Calculated properties

With r2SCAN meta-GGA, we obtain for Al2 Ir3 Li2 Os3 Sn3 Ta5 (C2, no. 5) an E$_f$ of -0.50 eV per atom. With r2SCAN meta-GGA, we obtain for PbY8Sc7O16(O2)8 (Pm) an E$_f$ of -3.00 eV per atom. Calculations on Li1 Os5 Ta4 (C2/m, no. 12) with r2SCAN meta-GGA yield an E$_f$ of -0.38 eV per atom. With r2SCAN meta-GGA, we obtain for Al1 Os4 Sb1 Ti2 (P4/mmm, no. 123) an E$_f$ of -0.51 eV per atom. With r²SCAN+rVV10, we obtain for lanthanum diarsenide (P2$_1$/c, no. 14) an E$_f$ of -1.25 eV per atom. Calculations on Au1 Rb3 (Cmcm, no. 63) with r²SCAN+rVV10 yield an E$_f$ of -0.11 eV per atom. Calculations on Co4 Ga3 Sc9 (P4/mmm, no. 123) with r2SCAN meta-GGA yield an E$_f$ of -0.43 eV per atom. With r²SCAN+rVV10, we obtain for Ca1 Mg1 Te2 (I4$_1$/amd, no. 141) an E$_f$ of -1.43 eV per atom. With r2SCAN meta-GGA, we obtain for Ca1 Si2 Th1 (C2/c, no. 15) an E$_f$ of -0.60 eV per atom. With r2SCAN meta-GGA, we obtain for AgCuI2 (I-42d) an E$_f$ of -0.25 eV per atom. With r2SCAN meta-GGA, we obtain for Cu4 Pd10 Ta1 (Immm, no. 71) an E$_f$ of -0.22 eV per atom. With r2SCAN meta-GGA, we obtain for C2 Hf1 V2 (R$\bar{3}$m, no. 166) an E$_f$ of -0.65 eV per atom. With r2SCAN meta-GGA, we obtain for Bi1 Hf3 Os2 (P4/mmm, no. 123) an E$_f$ of -0.46 eV per atom. Calculations on As1 In1 S1 (P3m1, no. 156) with optB86b-vdW yield an E$_f$ of -0.33 eV per atom. With r²SCAN+rVV10, we obtain for Ga1 O14 P2 Sb3 (R$\bar{3}$m, no. 166) an E$_f$ of -1.87 eV per atom. With r2SCAN meta-GGA, we obtain for Br1 Mg2 N1 (Pna2$_1$, no. 33) an E$_f$ of -1.12 eV per atom. Calculations on Li1 Na2 O8 Rb1 Sc4 (P6$_3$/mmc, no. 194) with HSE06 hybrid DFT yield an E$_f$ of -2.94 eV per atom. Calculations on AlGeP (P3m1) with r2SCAN meta-GGA yield an E$_f$ of -0.43 eV per atom. With r2SCAN meta-GGA, we obtain for N4 Te1 W1 Zn4 (I$\bar{4}$, no. 82) an E$_f$ of -0.28 eV per atom. Calculations on Mo1 N12 Nb7 (Pm, no. 6) with r2SCAN meta-GGA yield an E$_f$ of -1.05 eV per atom. With r2SCAN meta-GGA, we obtain for La1 Na1 O7 Ta2 (Imma, no. 74) an E$_f$ of -3.20 eV per atom. With r²SCAN+rVV10, we obtain for Be7 Hg32 Pb1 Se40 (P$\bar{4}$, no. 81) (spin-restricted) an E$_f$ of -0.34 eV per atom. With r²SCAN+rVV10, we obtain for Hf3 N6 Sc2 (C2/m, no. 12) (spin-restricted) an E$_f$ of -1.86 eV per atom. Calculations on Ba1 Ca1 Cu1 H5 (Ama2, no. 40) with r²SCAN+rVV10 yield an E$_f$ of -0.50 eV per atom. Calculations on ordered Mg$_{0.5}$Zn$_{0.5}$O (I4$_1$/amd, no. 141) with r2SCAN meta-GGA yield an E$_f$ of -2.25 eV per atom. Calculations on Cs1 Hf2 O9 Y3 (R$\bar{3}$m, no. 166) with r²SCAN+rVV10 yield an E$_f$ of -3.63 eV per atom. As measured, LaCoO3 (R-3c) has a formation enthalpy of -2.554 eV/atom (powder, 298.15 K, acid solution calorimetry). With r²SCAN+U, we obtain for LaCoO3 (R-3c) an E$_f$ of -2.55 eV per atom. Calculations on Co1 Ni4 Sb4 Te1 (P3m1, no. 156) with r2SCAN meta-GGA yield an E$_f$ of -0.16 eV per atom. With r²SCAN+U+rVV10, we obtain for Mn2GeSi4O12 (C2) an E$_f$ of -2.65 eV per atom. Calculations on silver metaborate (I$\bar{4}$2d, no. 122) with HSE06+D3 yield an E$_f$ of -1.48 eV per atom. Calculations on tricalcium tellurate (R$\bar{3}$, no. 148) with r²SCAN+rVV10 yield an E$_f$ of -2.69 eV per atom. Calculations on Ag7 Cu1 Ga7 Mn1 O8 S8 (P1, no. 1) with r2SCAN meta-GGA yield an E$_f$ of -1.00 eV per atom.